{"compound": "CdAgSbS4", "space_group": "I-4, tetragonal", "system": "on the lattice of AgCdPS4", "method": "PBEsol", "remark": "doubtful", "hole mass (harmonic mean over directions) [m_e]": 0.973}
{"compound": "AgCuSbO3", "space_group": "Pc, monoclinic", "method": "HSE12s+SOC", "calculated band gap [eV]": 2.72}
{"compound": "SnIrMnHf", "space_group": "F-43m, cubic", "method": "MACE-MPA-0 (machine-learned potential)", "longitudinal speed of sound in a polycrystal [km/s]": 3.812, "transverse speed of sound in a polycrystal [km/s]": 1.623, "elastic Debye temperature [K]": 213.3}
{"compound": "In2Pd12ZrHf", "space_group": "I4/mmm, tetragonal", "method": "HSE06", "calculated band gap [eV]": 0.00}
{"compound": "stibnite antimony trisulfide", "system": "+1.5% uniaxial strain along [001]", "method": "r²SCAN+D3(BJ)", "lattice constant a [Å]": 11.39, "lattice constant b [Å]": 3.823, "lattice constant c [Å]": 11.32, "density [g/cm³]": 4.575, "mean distance to the nearest neighbour [Å]": 2.501, "shortest distance from Sb to its first shell of neighbours [Å]": 2.465, "lab value": "Sb2S3 (Pnma): a = 11.299, b = 3.828, c = 11.214 Å (173 K, diffraction, on the paper's own axes); unstrained Sb2S3 (black, Pnma): density = 4.64 g/cm³ (298 K)"}
{"compound": "Zn2CaO3", "space_group": "Immm, orthorhombic", "system": "at 15 GPa", "method": "HSE06", "lattice constant a [Å]": 3.026, "lattice constant b [Å]": 4.106, "lattice constant c [Å]": 10.17, "density [g/cm³]": 5.751, "mean distance to the nearest neighbour [Å]": 2.019, "shortest distance from O to its first shell of neighbours [Å]": 1.900}
{"compound": "PdNb2S4", "space_group": "C2/m, monoclinic", "method": "HSE06", "volume [Å³ per atom]": 17.6}
{"compound": "Ta4V3", "space_group": "P6/mmm", "method": "HSE06", "calculated band gap [eV]": 0.00}
{"compound": "Cu2Ti2GeSiSb2", "space_group": "P-4m2, tetragonal", "system": "on the lattice of Zr2Cu2GeSiSb2", "method": "PET-OMat-S (machine-learned potential)", "bulk modulus [GPa]": 64}
{"compound": "PbTl2HgBr4", "space_group": "C2/m, monoclinic", "system": "-1% biaxial strain in the (100) plane", "method": "GLLB-SC", "mean electron effective mass [electron masses]": 0.38}
{"compound": "B3Al5As3Sb5", "space_group": "R3m, rhombohedral", "method": "PBEsol", "shear modulus (Hill average) [GPa]": 35.34, "Young's modulus (Hill average) [GPa]": 90.35, "elastic constant C11 [GPa]": 108.7, "elastic constant C12 [GPa]": 41.33, "elastic constant C13 [GPa]": 39.99, "elastic constant C33 [GPa]": 159.8}
{"compound": "TiSiC2", "space_group": "Pmc21", "method": "PBEsol", "formation energy [eV per atom]": -0.14}
{"compound": "W7Co6", "space_group": "R-3m", "system": "-2.4% biaxial strain in the (10-10) plane", "method": "PET-OMAD-S (machine-learned potential)", "energy relative to the unstrained cell [meV/atom]": 25.11, "mean in-plane stress, positive in tension [GPa]": -13.72}
{"compound": "Fe3CoPdNi", "space_group": "P4mm", "method": "PET-OMat-S (machine-learned potential)", "formation energy [eV per atom]": 0.02}
{"compound": "Cd3MgSeTe3", "space_group": "P3m1, trigonal", "system": "-1.2% biaxial strain in the (0001) plane", "method": "r2SCAN", "onset of strong absorption (10 per μm) [eV]": 2.842, "reflectance at 589 nm [%]": 23.04, "refractive index at 589 nm": 2.837, "extinction coefficient at 589 nm": 0.149, "refractive index at 193 nm": 1.741, "extinction coefficient at 193 nm": 2.032}
{"compound": "AlFe2B2 MAB phase", "system": "+1.2% uniaxial strain along [100]", "method": "SCAN", "density of states within about 0.2 eV of the Fermi level [states/eV per atom]": 0.158, "spin polarisation near the Fermi level [%]": 49.38, "largest spin moment on one atom [μB]": 1.597, "lab value": "unstrained AlFe2B2 (orthorhombic AlFe2B2 type, Cmmm): ordered moment = 1 μB (powder, for Fe, magnetometry)"}